DFT results

compound & symmetry & system & functional & V/N [Å³/atom] & lab value \\
\hline
Sn$_{2}$SrBa$_{2}$O$_{7}$ & I4/mmm & at 10 GPa & GAM & 15 & - \\
Al$_{3}$Ga$_{4}$P$_{3}$Sb$_{4}$ & R3m & - & DFT-PBEsol & 25 & - \\
CuLuSSe & C2/m & - & DFT-r2SCAN & 21 & - \\
MnGeCl4 & C2/m & - & DFT (LDA) & 22 & - \\
Sn$_{3}$Ag$_{4}$Se$_{8}$ & R$\bar{3}$m & -0.8% biaxial strain in the (11-20) plane & DFT-r2SCAN & 25 & - \\
In$_{5}$GaAs$_{3}$Sb$_{3}$ & Pmm2 & +3.6% uniaxial strain along [100] & PET-OMat-S (machine-learned potential) & 32 & - \\
CuCsO & I4/mmm & - & CAM-B3LYP & 25 & CuCsO (Ama2): volume 25.60 Å³/atom (diffraction) \\
Pd$_{4}$Fe$_{3}$ & R3 & - & MACE-MPA-0 (machine-learned potential) & 14 & - \\
Fe$_{2}$LaC$_{2}$ & I4/mmm & - & optPBE-vdW & 13 & - \\
Nb3Mo3PbGe & R3 & - & DFT-HSE06 & 17 & - \\
Zn$_{4}$Mg$_{3}$Te$_{7}$ & Cm & - & DFT-r2SCAN & 31 & - \\
Cu$_{5}$Pt$_{2}$Ni & Pmmm & - & PET-OMat-S (machine-learned potential) & 13 & - \\
ordered Mg$_{0.5}$Zn$_{1.5}$BeTe$_{3}$ & P3m1 & - & DFT-HSE06 & 27 & - \\
C3Se8 & P-1 & - & rev-vdW-DF2 & 23 & - \\
Ca2SeF2 & P-3m1 & - & DFT-HSE06 & 19 & - \\
Ga$_{2}$Ru$_{3}$Ti$_{5}$ & P3m1 & - & PET-OMat-S (machine-learned potential) & 16 & - \\